{"formula": "tetragonal tungsten silicide", "sg": "I4/mmm, tetragonal", "case": "uniaxially strained by -1.2% along [110]", "xc": "PBEsol", "volume [Å³ per atom]": 13.3, "experimental value": "unstrained WSi2 (I4/mmm): volume 13.48 Å³/atom (diffraction)"}
{"formula": "MgCd2Zn3O6", "sg": "C222, orthorhombic", "case": "under biaxial strain of +0.5% in the (010) plane", "xc": "PET-MAD-S 1.6 (machine-learned potential)", "volume [Å³ per atom]": 13.1}
{"formula": "Ni3Sn2Sb2", "sg": "C2/m, monoclinic", "case": "under biaxial strain of +1% in the (100) plane", "xc": "PBEsol", "volume [Å³ per atom]": 17.9}
{"formula": "AgCuAl2", "sg": "P-6m2, hexagonal", "case": "under biaxial strain of -0.5% in the (0001) plane", "xc": "r2SCAN", "volume [Å³ per atom]": 14.8}
{"formula": "ScSr2TaO6", "sg": "Pmm2, orthorhombic", "xc": "MACE-MPA-0 (machine-learned potential)", "volume [Å³ per atom]": 13.8}
{"formula": "Fe7Co", "sg": "P-6m2, hexagonal", "case": "at 4 GPa", "xc": "r2SCAN+rVV10", "volume [Å³ per atom]": 9.7}
{"formula": "FeCo2IrAl8", "sg": "P4/mmm, tetragonal", "case": "at 4 GPa", "xc": "PET-MAD-S 1.6 (machine-learned potential)", "volume [Å³ per atom]": 14.9}
{"formula": "Pb2HfRuO6", "sg": "C2/m", "xc": "SevenNet-0 (machine-learned potential)", "volume [Å³ per atom]": 13.4}
{"formula": "ordered SnS1.25Se0.75", "sg": "Cm, monoclinic", "case": "under biaxial strain of -3% in the (100) plane", "xc": "PET-OMAD-S (machine-learned potential)", "volume [Å³ per atom]": 23.2}
{"formula": "PtS2 (platinum disulphide)", "sg": "P-3m1, trigonal", "xc": "LDA", "volume [Å³ per atom]": 16.5, "experimental value": "volume 18.26 Å³/atom (diffraction)"}
{"formula": "AlBN2", "sg": "P3m1, trigonal", "case": "at 4 GPa", "xc": "PBE", "volume [Å³ per atom]": 8.2}
{"formula": "SrAl3Ga", "sg": "Cmme", "xc": "PBE", "volume [Å³ per atom]": 22.3}
{"formula": "Mg2YVO6", "sg": "Cc", "xc": "PET-OMat-S (machine-learned potential)", "volume [Å³ per atom]": 12.8}
{"formula": "ordered Ta0.5Nb0.5P", "sg": "Pmm2, orthorhombic", "case": "uniaxially strained by +1% along [010]", "xc": "PBEsol", "volume [Å³ per atom]": 15.6}
{"formula": "In2O (diindium monoxide)", "sg": "Pn-3m, cubic", "xc": "r2SCAN+D3(BJ)", "volume [Å³ per atom]": 20.8}
{"formula": "ordered Hf0.25Ti0.75O2", "sg": "Pm, monoclinic", "case": "under biaxial strain of -2% in the (001) plane", "xc": "PBEsol", "volume [Å³ per atom]": 17.1}
{"formula": "Sr2TiNbO6", "sg": "P4/mmm, tetragonal", "case": "under biaxial strain of -1% in the (001) plane", "xc": "PET-OMat-S (machine-learned potential)", "volume [Å³ per atom]": 12.8}
{"formula": "HfZrGe2O8", "sg": "I-4", "case": "+2% biaxial strain in the (001) plane", "xc": "SevenNet-l3i5+D3(BJ) (machine-learned potential)", "volume [Å³ per atom]": 10.8}
{"formula": "HfSi3C4", "sg": "P3m1, trigonal", "xc": "MACE-MPA-0 (machine-learned potential)", "volume [Å³ per atom]": 12.0}
{"formula": "CsPbBr2I", "sg": "Amm2, orthorhombic", "xc": "PET-OMAD-S+D3(BJ) (machine-learned potential)", "volume [Å³ per atom]": 41.6}
{"formula": "V3AlO6", "sg": "R3", "xc": "MACE-MPA-0 (machine-learned potential)", "volume [Å³ per atom]": 22.8}
{"formula": "MgPbHfTiO6", "sg": "F-43m", "xc": "AM05", "volume [Å³ per atom]": 12.6}
{"formula": "SnC3O8", "sg": "C2", "xc": "SevenNet-0 (machine-learned potential)", "volume [Å³ per atom]": 9.9}
{"formula": "W6C5", "sg": "C2/m, monoclinic", "xc": "PBEsol", "volume [Å³ per atom]": 10.8}